DFT results

## antifluorite Na2Se [Fm-3m], +2% biaxial strain in the (110) plane
GW (G0W0@PBE) results
calculated energy gap: 3.38 eV

## 2H-tin(IV) sulfide
PET-OMat-S+D3(BJ) (machine-learned potential) results
energy relative to the Fd3̄m phase: 0.56 meV atom⁻¹

## ordered W₀.₅Mo₀.₅N [P3̄m1, No. 164], uniaxial strain ε = -1.5% along [0001]
PET-OMat-S (machine-learned potential) results
cell volume per atom: 10.1 Å3/atom

## rhombohedral bismuth(III) selenide [R3̄m, No. 166], at p = 1.5 GPa
PBE+D3 results
cell volume per atom: 28.2 Å3/atom
experiment: Bi2Se3 (R-3m) at ambient pressure: volume 28.38 Å³/atom (diffraction)

## AlGaBN₃ [P3m1, No. 156], at p = 4.5 GPa
PBEsol results
average electron effective mass: 0.38 m₀

## La₂ScHf intermetallic [Pmm2, No. 25]
SCAN results
remark: doubtful: it includes the strain energy of another functional's geometry
heat of formation: 0.28 eV/atom

## V2S3Te [P3m1], on the lattice of Mo2S3Te
PBE+D3(BJ) results
electronic DOS in a window of about ±0.2 eV centered on the Fermi energy: 0.580 states/eV per atom
spin polarization near the Fermi level: -49.61 %
largest single-site spin moment (m_max): 0.770 Bohr magnetons

## BiSbO2S2 [Cmmm]
PBE results
cell volume per atom: 19.6 Å3/atom